First-principles data

Crystal  Space group  Case  Theory  Remark  Result  expt.
In5NP3As  #44  uniaxially strained by -3% along [100]  SevenNet-l3i5 (machine-learned potential)  without LO-TO splitting  highest optical phonon frequency at Γ 398 cm⁻¹  -
GaInW2O8  #44  4.5 GPa  DFT (PBEsol)  -  calculated energy gap 0.00 eV  -
Al3Ga2P3Sb2  #160  -  DFT (r2SCAN)  -  volume 23.7 Å^3/atom  -
Zr3C2S  #194  -  DFT (PBEsol)  -  resistivity ρ at 300 K 18.0 μΩ·cm  -
ZnZr2N  R-3m  -  MS-PBEl  doubtful: it includes the strain energy of another functional's geometry  ΔHf -0.97 eV atom⁻¹  -
Ca3ZnSn2  P4/mmm  -  r2SCAN+SOC  -  density of states within about 0.2 eV of the Fermi energy 0.382 states/eV per atom  -
Al2P  #164  -  r2SCAN+rVV10  -  ΔHf 0.16 eV atom⁻¹  -
SrNi2Al9  P6/mmm  -  DFT (PBEsol)  -  density of states within about 0.4 eV of the Fermi energy 0.349 states/eV per atom  -
Zn4AsPN6  #8  -  DFT (r2SCAN)  -  electron band mass 0.26 m₀  -
γ-gallium selenide  -  uniaxial [11-20] strain of +1.6%, laterally clamped  r2SCAN+D3(BJ)  without LO-TO splitting  highest optical phonon frequency at Γ 307 cm⁻¹  unstrained GaSe (γ, R3m): highest zone-centre phonon = 307.4 cm⁻¹ (single crystal, 298 K, A1 mode, Raman scattering)
In2BP3  I-4m2  -  DFT (PBEsol)  without LO-TO splitting  highest optical phonon frequency at Γ 603 cm⁻¹  -
MgCd2ZnSO3  Pm  -0.8% uniaxial strain along [010]  DFT (r2SCAN)  without LO-TO splitting  highest optical phonon frequency at Γ 536 cm⁻¹  -
Ga5NiSc  #123  -  PET-OMat-S (machine-learned potential)  -  ΔHf -0.43 eV atom⁻¹  -
CdAg2SiSe4  #121  uniaxially strained by +0.5% along [001]  DFT (r2SCAN)  -  lowest zone-center optical phonon frequency (negative if imaginary) 27.75 cm⁻¹  -
Zr2ScMg  #25  -  hybrid DFT (HSE06)  doubtful: it includes the strain energy of another functional's geometry  ΔHf 0.04 eV atom⁻¹  -
Rb (rubidium)  #139  -  DFT (r2SCAN)  -  volume 94.5 Å^3/atom  Rb (Im-3m): volume = 87.10 Å³/atom (5 K, diffraction)